orthorhombic SiSe2 (space group Ibam), +1.5% biaxial strain in the (100) plane; DFT (LDA) (remark: doubtful: it relaxed to a cell whose proportions differ from the given one's by over 8%; without LO-TO splitting); highest Γ-point phonon frequency 500 cm-1 [experiment: unstrained SiSe2 (bulk chain structure of edge-sharing tetrahedra, Ibam): highest zone-centre phonon 515 cm⁻¹ (Raman)]
zinc-blende GaAs (space group F-43m), uniaxial strain ε = -1.5% along [111]; DFT-PBE (remark: without LO-TO splitting); highest Γ-point phonon frequency 259 cm-1 [experiment: unstrained GaAs (F-43m): highest zone-centre phonon 268.2 cm⁻¹ (far-infrared ellipsometry)]